First-principles data

Within r2SCAN+U+rVV10, Mn₂MoBr₇ (P2/c) is found to have a volume of 32 Å3/atom.
Os2BeSi (Fm-3m) was studied in PBE, where its magnetic moment equals 0.0 μ_B/atom.
Within PBE, V₃Fe₃BeB₂ (P-62m) is found to have a mass density of 6.65 g/cc, an energy relative to competing phases of 34 meV/atom, an E_coh per atom of 5.69 eV atom⁻¹ and a N(EF) of 0.55 per eV per atom.
Within r2SCAN, Li₁₁Co₂N₇ (P1) is found to have a volume of 9 Å3/atom.
HgNiO2 (R-3m) was studied in r2SCAN+U, where its volume equals 13 Å3/atom.
K2LiTlCl6 (Fm-3m) was studied in r2SCAN+rVV10, where its mass density equals 3.22 g/cc, its energy relative to competing phases equals 31 meV/atom and its E_coh per atom equals 3.09 eV atom⁻¹.
Within PBE, Cs3KO (P63/mmc) is found to have a formation energy of -0.6 eV atom⁻¹.
Within r2SCAN, Ba₃Y₄O₉ (R32) is found to have a bulk modulus of 110 GPa.
potassium manganese chloride (P6₃/mmc) was studied in r2SCAN+U+rVV10, where its formation energy equals -1.9 eV atom⁻¹. When KMnCl3 (phase not stated) is measured, the formation enthalpy is -223.4 kcal/mol (298 K, solution calorimetry).
Within r2SCAN, KNaMn₄As₄ (P4/mmm) is found to have a formation energy of -0.6 eV atom⁻¹.
jadeite (NaAlSi2O6) (C2/c) was studied in PBE, where its magnetic moment equals 0.0 μ_B/atom.
Within r2SCAN+D4, AgBiS2 (P63/mmc) is found to have a volume of 23 Å3/atom. Measurements on AgBiS2 (P-3m1) find a volume of 22.79 Å³/atom (diffraction).
Within r2SCAN, HfNiAl (Pnma) is found to have a volume of 16 Å3/atom.
Within r2SCAN+rVV10, V4Se9Br4 (P4/nmm) is found to have a magnetic moment of 0.0 μ_B/atom.
Within r2SCAN+rVV10, LiBa₃Ru (P6₃/mmc) is found to have a volume of 40 Å3/atom.
Ca₃Be₂₃Si₄ (P321) was studied in r2SCAN, where its mass density equals 2.04 g/cc, its E_coh per atom equals 3.74 eV atom⁻¹ and its N(EF) equals 0.23 per eV per atom.